Simulation summary

In experiments on HfTiCN (alloy, Fm-3m), the Poisson's ratio is 0.21 (sound velocity). At the PET-MAD-S 1.6 (machine-learned potential) level, HfTiCN in I4₁md shows an elastic constant C44 of 140.0 GPa, a Poisson's ratio (Hill average) of 0.205, a longitudinal speed of sound in a polycrystal of 6.904 km/s, a transverse speed of sound in a polycrystal of 4.206 km/s and an elastic Debye temperature of 621.4 K.
According to PET-MAD-S 1.6 (machine-learned potential), CdGaSbTe in R3m has an elastic constant C44 of 18.33 GPa, a Poisson's ratio (Hill average) of 0.285, a longitudinal speed of sound in a polycrystal of 3.510 km/s, a transverse speed of sound in a polycrystal of 1.925 km/s and an elastic Debye temperature of 201.2 K.
At the PET-OMAD-S (machine-learned potential) level, Mg2Cd3S2Se3 in R3m shows an elastic constant C44 of 12.86 GPa, a Poisson's ratio (Hill average) of 0.372, a longitudinal speed of sound in a polycrystal of 4.037 km/s, a transverse speed of sound in a polycrystal of 1.824 km/s and an elastic Debye temperature of 207.0 K.
At the PBEsol level, BaCaAu2Bi2 in P-3m1 shows an elastic constant C44 of 23.16 GPa, a Poisson's ratio (Hill average) of 0.283, a longitudinal speed of sound in a polycrystal of 2.856 km/s, a transverse speed of sound in a polycrystal of 1.572 km/s and an elastic Debye temperature of 170.9 K.
At the Stillinger-Weber (force field) level, ordered Cd₀.₅Hg₀.₅Se₀.₂₅Te₀.₇₅ in R3m shows an elastic constant C44 of 16.69 GPa, a Poisson's ratio (Hill average) of 0.318, a longitudinal speed of sound in a polycrystal of 3.157 km/s, a transverse speed of sound in a polycrystal of 1.632 km/s and an elastic Debye temperature of 171.1 K.
According to PBEsol, BeSiP2 in I-42d has an elastic constant C44 of 85.89 GPa, a highest zone-centre vibration of the computed cell of 605.8 cm⁻¹, a Poisson's ratio (Hill average) of 0.210, a longitudinal speed of sound in a polycrystal of 8.776 km/s, a transverse speed of sound in a polycrystal of 5.317 km/s and an elastic Debye temperature of 687.2 K.
At the PET-OMat-S (machine-learned potential) level, Pb₂CdS₂Se in P3̄m1 shows an elastic constant C44 of 23.59 GPa, a Poisson's ratio (Hill average) of 0.345, a longitudinal speed of sound in a polycrystal of 3.319 km/s, a transverse speed of sound in a polycrystal of 1.616 km/s and an elastic Debye temperature of 183.0 K.
According to LDA, ScIrSn in F4̄3m has an elastic constant C44 of 32.97 GPa, a Poisson's ratio (Hill average) of 0.372, a longitudinal speed of sound in a polycrystal of 4.409 km/s, a transverse speed of sound in a polycrystal of 1.993 km/s and an elastic Debye temperature of 245.3 K.
According to SevenNet-0 (machine-learned potential), BaY4Ca in P4/mmm has an elastic constant C44 of 6.20 GPa, a Poisson's ratio (Hill average) of 0.378, a longitudinal speed of sound in a polycrystal of 2.997 km/s, a transverse speed of sound in a polycrystal of 1.327 km/s and an elastic Debye temperature of 132.7 K.
At the Stillinger-Weber (force field) level, Cd4ZnSeTe4 in R3m shows an elastic constant C44 of 18.85 GPa, a Poisson's ratio (Hill average) of 0.300, a longitudinal speed of sound in a polycrystal of 3.610 km/s, a transverse speed of sound in a polycrystal of 1.929 km/s and an elastic Debye temperature of 203.2 K.
At the PBEsol level, ordered RuGa₀.₅Al₀.₅ in Fm3̄m shows an elastic constant C44 of 135.4 GPa, a Poisson's ratio (Hill average) of 0.289, a longitudinal speed of sound in a polycrystal of 6.327 km/s, a transverse speed of sound in a polycrystal of 3.447 km/s and an elastic Debye temperature of 483.5 K.
According to PET-MAD-S 1.6 (machine-learned potential), SrBe₂As₂ in I4/mmm has an elastic constant C44 of 22.74 GPa, a Poisson's ratio (Hill average) of 0.257, a longitudinal speed of sound in a polycrystal of 4.972 km/s, a transverse speed of sound in a polycrystal of 2.845 km/s and an elastic Debye temperature of 355.4 K.